Simulation summary

[PBE] Ag2InSn in P-6m2, -0.75% uniaxial strain along [0001] (remark: doubtful): average Fermi velocity = 9.347 10⁵ m/s
[MEAM (force field)] Fe2Co3Ni3 in P-4m2, +0.75% biaxial strain in the (001) plane: strain-induced change in total energy = 1.009 meV per atom, mean in-plane normal stress in the tension-positive convention = 1.880 GPa
[PBEsol] BST50 in P4/mmm, tetragonal: a = 3.937 Å, unit-cell edge length c = 7.868 Å, ρ = 5.674 g cm⁻³, mean nearest-neighbour distance = 2.119 Å, min. O–1NN distance = 1.929 Å, longest O–neighbour distance in the first coordination sphere = 2.006 Å
[r²SCAN] Cs2TeBrF6 in Fm-3m, cubic: near-Fermi-level density of states (DOS, window half-width ≈ 0.2 eV) = 0.405 states/eV per atom
[PBE+U] AgNiNbO4 in P4_322, tetragonal: cell volume per atom = 13 Å³ per atom
[PBE+D3(BJ)] GaAlSeS in P3m1, trigonal, under biaxial strain of +1.2% in the (0001) plane: calculated E_gap = 1.2 eV
[RPBE] K2AuSbCl6 in Fm-3m, cubic, in the K2AgSbCl6 lattice: calculated E_gap = 0.5 eV
[PBEsol] PdNiGeSi in P4mm: ρ = 8.227 g cm⁻³, mean nearest-neighbour distance = 2.441 Å, a = 3.284 Å, unit-cell edge length c = 4.975 Å, avg. NN distance at the Pd site (6 neighbors) = 2.496 Å
[PBEsol] 3C-germanium carbide, under biaxial strain of +1% in the (001) plane: strain-induced change in total energy = 2.540 meV per atom, mean in-plane normal stress in the tension-positive convention = 3.485 GPa
[PBE] TiAlNb5Ru7 in Amm2, orthorhombic, +1% uniaxial deformation along [010]: a = 3.082 Å, cell parameter along the b axis = 4.464 Å, unit-cell edge length c = 31.59 Å, ρ = 9.527 g cm⁻³, mean nearest-neighbour distance = 2.666 Å, min. Nb–1NN distance = 2.635 Å
[PBE0@PBE] h-boron nitride in P6_3/mmc, hexagonal, sheared by +3.38% between the [1-100] and [11-20] axes: calculated Eg (direct) = 5.535 eV [experiment: BN (hexagonal (layered), P63/mmc): smallest direct gap 6.42 eV (film, 300 K, photocurrent excitation spectroscopy)]
[rev-vdW-DF2] copper monotelluride in P6_3/mmc, hexagonal: transverse wave speed cT in a polycrystalline solid = 1.565 km/s, elastic Debye temperature θD = 192.3 K
[GW (G0W0@PBE)] rock-salt AgBr in Fm-3m: calculated E_gap = 1.7 eV [experiment: band gap 2.7 eV (rock-salt)]
[MACE-MPA-0 (machine-learned potential)] WO3 in Pm-3m, +1.2% uniaxial strain along [111]: cell volume per atom = 14 Å³ per atom [experiment: unstrained WO3 (P21/c): volume 13.22 Å³/atom (diffraction)]
[PET-OMat-S+D3(BJ) (machine-learned potential)] K2TaNbSe6 in Fm-3m, cubic, pressurized to 4 GPa: cell volume per atom = 25 Å³ per atom
[PBE] RuCo2Cu in Cm, monoclinic: cell volume per atom = 12 Å³ per atom
[MACE-MPA-0 (machine-learned potential)] ordered CoHg0.5Cd0.5 in Fm-3m, cubic (remark: not the ground state): cell volume per atom = 16 Å³ per atom
[SevenNet-0 (machine-learned potential)] ordered Hf0.5Ti0.5O2 in I-4m2, tetragonal, under biaxial strain of -2% in the (100) plane: cell volume per atom = 13 Å³ per atom
[HSE06@PBE] Cs2PdC2 in P-3m1, at 2 GPa: calculated E_gap = 2.8 eV
[PBE] InAl2P3 in I-4m2, tetragonal (remark: doubtful: it includes the strain energy of another functional's geometry): formation energy per atom = -0.5 eV per atom
[PBE+D3(BJ)] LiYF2I2 in R3m, rhombohedral: hole effective mass mh* harmonically averaged over directions = 0.759 m_e
[PET-OMat-S (machine-learned potential)] NiCo2S4 in Fd-3m, -1.2% biaxial strain in the (110) plane: cell volume per atom = 14 Å³ per atom
[PBE] Mg6ZnS7 in R-3m, rhombohedral, under biaxial strain of -2.25% in the (0001) plane: a = 3.604 Å, unit-cell edge length c = 63.93 Å, ρ = 3.017 g cm⁻³, mean nearest-neighbour distance = 2.574 Å, min. S–1NN distance = 2.542 Å, longest S–neighbour distance in the first coordination sphere = 2.593 Å
[MACE-MPA-0 (machine-learned potential)] LaFePtGe2 in I-4m2, tetragonal, +3% biaxial strain parallel to (001), zero out-of-plane strain: strain-induced change in total energy = 18.17 meV per atom, mean in-plane normal stress in the tension-positive convention = 4.858 GPa